Simulation summary

tetragonal Cu2SrSiS4 (I-42m, No. 121) | HSE06 (remark: without LO-TO splitting) | top optical phonon: 530 cm-1
monoclinic In2Cs3I5 (C2/m, No. 12) | PBEsol | mean distance from Cs to its 6 nearest neighbours: 3.764 Å
LiYPdSi (F-43m) | LDA | lowest optical phonon at the zone centre (negative if imaginary): 165.6 cm⁻¹
cubic Ca4Te3O (Pm-3m, No. 221) | r²SCAN | volume: 29.0 Å³/atom
monoclinic SnAu2Cu3 (C2/m, No. 12), (010) in-plane biaxial strain of -3% | r2SCAN-L | density of states within about 0.2 eV of the Fermi level: 0.316 states/eV per atom | energy relative to the unstrained cell: 5.349 meV/atom | mean in-plane stress, positive in tension: -1.728 GPa
tetragonal ordered Mg0.2Zn0.8S (I-4, No. 82) | PET-OMAD-S (machine-learned potential) | elastic constant C44: 40.79 GPa | Poisson's ratio (Hill average): 0.321 | longitudinal speed of sound in a polycrystal: 5.427 km/s | transverse speed of sound in a polycrystal: 2.787 km/s | elastic Debye temperature: 343.2 K
Ca2PdAu (Fm-3m), +1% biaxial strain in the (110) plane | PBEsol | volume: 22.1 Å³/atom
ScAl4N5 (I-4m2), -1.5% uniaxial strain along [100] | PBEsol | calculated band gap: 2.49 eV; vs expt.: Al0.8Sc0.2N (alloy, P63mc): band gap = 5.0 eV (film, absorption edge from spectroscopic ellipsometry)
InB4NAs4 (R3m), +2.4% biaxial strain in the (10-10) plane | HSE06 | volume: 14.6 Å³/atom
monoclinic VCsS2 (C2/c, No. 15), -1% axial strain in the [010] direction | PBEsol (remark: without LO-TO splitting) | top optical phonon: 470 cm-1
cubic NbGe (P213, No. 198) | HSE06 | calculated band gap: 0.00 eV
Ta2ZrN3 (P-62c) | HSE06 | calculated band gap: 0.00 eV